Computed values

Calculations on ZrAu₂ in I4/mmm with SCAN yield a site-resolved spin magnetic moment of Zr of 0.11 Bohr magnetons.
With RPBE, we obtain for AuBe5-type ZrNi₅ in F4̄3m a site-resolved spin magnetic moment of Zr of 0.04 Bohr magnetons and a site-resolved spin magnetic moment of Ni of 0.35 Bohr magnetons.
Calculations on C15 ZrFe₂ in Fd3̄m with DFT (PBE) yield a site-resolved spin magnetic moment of Zr of 0.41 Bohr magnetons and a site-resolved spin magnetic moment of Fe of 1.89 Bohr magnetons. In the lab, ZrFe2 (Fd-3m) shows an ordered moment of 0.32 μB (for Zr, opposite to the moments of iron, at 4.2 K, by polarised neutron diffraction, on a single crystal) and an ordered moment of 1.56 μB (MgCu2 type, for Fe).
With optB88-vdW, we obtain for ZrCl₃ in P6₃/mcm a site-resolved spin magnetic moment of Zr of 0.00 Bohr magnetons.
Calculations on B2 ZrCo in Pm3̄m with r²SCAN0 yield a site-resolved spin magnetic moment of Zr of 0.42 Bohr magnetons and a site-resolved spin magnetic moment of Co of 1.89 Bohr magnetons.
With r²SCANh, we obtain for L12 Zr₃Al a site-resolved spin magnetic moment of Zr of 0.00 Bohr magnetons.
Calculations on C15 ZrCo2 in Fd-3m with rev-vdW-DF2 yield a site-resolved spin magnetic moment of Zr of 0.00 Bohr magnetons and a site-resolved spin magnetic moment of Co of 0.00 Bohr magnetons.
Calculations on Zr₂Co in I4/mcm with DFT (PBE) yield a site-resolved spin magnetic moment of Zr of 0.00 Bohr magnetons and a site-resolved spin magnetic moment of Co of 0.00 Bohr magnetons.